Compound, Symmetry, Case, Theory, Remark, Result, lab value
FrCs₃Br₄, Cmmm, -, DFT (r2SCAN), -, heat of formation -2.1 eV/atom, -
Ga₅As₃Se₃, Pmm2, -, DFT (r2SCAN), without LO-TO splitting, maximum zone-center phonon frequency (no LO-TO splitting) 286 cm-1, -
Sr3V2O8, R-3m, "+3% biaxial strain in the (10-10) plane, other dimensions held", DFT (r2SCAN), -, E_strained − E_unstrained 16.73 meV atom⁻¹; mean in-plane stress (negative in compression) 5.760 GPa, -
TlCdFBr₂, P2₁/m, -, hybrid DFT (HSE06), -, theoretical VBM–CBM gap 4.1 eV, -
ordered In₀.₈Al₀.₂Sb, R3m, -, r2SCANh, -, mean atomic volume 34 Å^3/atom, -
W₂GaC, R3m, -, HISS, -, lowest optical-branch frequency at the BZ center (negative for an imaginary mode) 112.2 cm-1, -
beta-magnesium silicide, -, -, PBEsol+D3(BJ), -, mean atomic volume 20 Å^3/atom, volume = 21.34 Å³/atom (diffraction)
V₅Mo, P-3m1, -, r2SCAN+D3(BJ)-ATM, -, mean atomic volume 13 Å^3/atom, -